First-principles data

| formula | symmetry | system | theory | remark | result | expt. |
|---|---|---|---|---|---|---|
| indium gallium oxide (InGa3O6) | R3 | (0001)-plane biaxial strain: -2.4%, cell clamped out of plane | PBE0@PBE | - | calculated band gap 5.0 eV | (In0.25Ga0.75)2O3 (alloy): band gap = 4.55 eV (film) |
| Cu2 O24 P6 Te1 Ti3 | R3 | -3% (0001) biaxial strain | PET-MAD-S 1.6+D3(BJ) (machine-learned potential) | - | energy relative to the unstrained cell 9.061 meV/atom; mean in-plane stress, positive in tension -3.473 GPa | - |
| 2H-SiC | P63mc | - | Tersoff (force field) | - | energy relative to the Cm structure -638.2 meV/atom | - |
| A15 Mo3Al | Pm-3n | - | AM05 | - | calculated band gap 0.0 eV | band gap = 0 eV (a metal, no gap) |
| Sn3GeSi2 | P3m1 | - | SevenNet-l3i5 (machine-learned potential) | - | lowest optical phonon at the zone centre (negative if imaginary) 44.47 cm⁻¹ | - |
| copper aluminum boride (CuAl2B6) | C2/m | -3.6% (001) biaxial strain | PBEsol | - | lattice constant a 7.957 Å; lattice constant b 2.896 Å; lattice constant c 6.385 Å; density 4.137 g/cm³; mean distance to the nearest neighbour 1.885 Å; shortest distance from Al to its first shell of neighbours 2.262 Å | - |
| berlinite (AlPO4) | - | - | PBEsol | - | mean electron effective mass 0.50 m_e | - |
| Bi1 Sb3 Se1 Te5 | R3m | uniaxial strain ∥ [1-100]: -3% | r2SCAN+D4 | doubtful: the gap is so narrow that the bands may be crossed or inverted | calculated smallest direct gap 0.151 eV | - |
| Cl2 Li5 P1 S4 | Amm2 | uniaxial [010] strain of +1.5%, laterally clamped | GW (G0W0 from PBE) | - | calculated band gap 4.8 eV | - |
| In-Bi compound In5Bi3 | I4/mcm | uniaxial strain ∥ [110]: -1% | LDA | - | mean transverse strain 0.380 % | - |
| Cr2OSeBr2 | Pmm2 | - | PBEsol | - | largest spin moment on one atom 3.474 μB | - |
| palladium nickel platinum germanide (Pd2NiPtGe4) | Pm | - | PBEsol | - | density of states within about 0.2 eV of the Fermi level 0.317 states/eV per atom | - |
| Cd2 O8 S1 Se1 | Pm | (001)-plane biaxial strain: +2%, cell clamped out of plane | PBE | doubtful | hole mass (harmonic mean over directions) 2.362 m_e | - |
| cubic CsPbCl3 | Pm-3m | - | PBEsol | - | calculated band gap 2.1 eV | - |
| niobium hafnium sulfide (NbHfS4) | P-3m1 | - | PBE+D3(BJ) | - | density of states within about 0.2 eV of the Fermi level 0.390 states/eV per atom | - |
| Br1 N1 Ni2 | P3m1 | P = 20 GPa | revPBE | - | density of states within about 0.2 eV of the Fermi level 0.986 states/eV per atom | - |
| indium gallium arsenide (In3Ga4As7) | R3m | - | PET-MAD-S 1.6 (machine-learned potential) | - | lowest optical phonon at the zone centre (negative if imaginary) 28.92 cm⁻¹ | - |
| Al2 As1 P1 | R3m | - | PBE+D3(BJ) | - | lowest optical phonon at the zone centre (negative if imaginary) 88.64 cm⁻¹ | - |
| GeBi2SeTe3 | Imm2 | - | PBE | - | density 6.559 g/cm³; mean distance to the nearest neighbour 2.843 Å; lattice constant a 6.069 Å; lattice constant b 6.229 Å; lattice constant c 12.76 Å; mean distance from the Bi site to its first shell of neighbours 3.086 Å | - |
| In2PAs | Cm | - | TPSS | - | calculated band gap 0.2 eV | - |
| monoclinic GaAlO3 | C2/m | [001]–[010] shear strain: +1.8% | PBEsol | - | hole mass (harmonic mean over directions) 4.118 m_e; energy relative to the unstrained cell 0.566 meV/atom; shear stress 1.022 GPa | - |
| MgNi2P | Pnma | -1% uniaxial strain along [001] | PBEsol | - | density of states within about 0.4 eV of the Fermi level 0.388 states/eV per atom; energy relative to the unstrained cell 0.500 meV/atom; uniaxial stress, positive in tension -1.368 GPa | - |
| C1 N2 Nb2 Zr1 | Immm | - | LDA | - | formation energy -1.5 eV/atom | - |
| M'-type YTaO4 | - | +1.5% (100) biaxial strain | PBEsol | - | hole mass (harmonic mean over directions) 1.868 m_e; energy relative to the unstrained cell 4.213 meV/atom; mean in-plane stress, positive in tension 3.863 GPa | - |
| Pb5 S1 Te4 | I4/mmm | P = 1 GPa | PBEsol | - | calculated band gap 0.2 eV | - |
| w-BN | P63mc | (0001)-plane biaxial strain: +1.5%, cell clamped out of plane | PET-OMAD-S (machine-learned potential) | - | energy relative to the unstrained cell 8.288 meV/atom; mean in-plane stress, positive in tension 14.50 GPa | - |
| L10 NiCu | - | uniaxial strain ∥ [110]: +0.5% | optB88-vdW | - | mean Fermi velocity 2.774 10⁵ m/s; energy relative to the unstrained cell 0.110 meV/atom; uniaxial stress, positive in tension 0.554 GPa | - |
| yttrium manganese oxide (Y3MnO6) | Cmc21 | - | PBE+U | - | formation energy -3.5 eV/atom | - |
| barium strontium vanadium oxide (BaSrVO4) | Pna21 | - | PBE+U | - | formation energy -3.0 eV/atom | - |
| cubic SrTiO3 | Pm-3m | uniaxial strain ∥ [111]: +0.5% | rigid-ion Morse (force field) | without LO-TO splitting | highest zone-center phonon frequency 691 cm-1 | unstrained SrTiO3 (cubic perovskite, Pm-3m): highest zone-centre phonon = 546.1 cm⁻¹ (single crystal, 300 K, FTIR reflectivity) |
| Ni-Au-Cu-Sn compound Ni6AuCu2Sn3 | P-3m1 | - | PBEsol | - | density of states within about 0.4 eV of the Fermi level 0.537 states/eV per atom | - |
| Ga2NAs | C2/m | - | PBE | - | density of states within about 0.2 eV of the Fermi level 0.117 states/eV per atom | - |